Calculated properties

## hexagonal CePt3Al2 (P6/mmm)
PBE results
cell volume per atom: 18.2 Å³ per atom
experiment: volume = 17.75 Å³/atom (diffraction)

## triclinic LiZnBO3 (P1)
HSE06 results
E_form: -2.15 eV atom⁻¹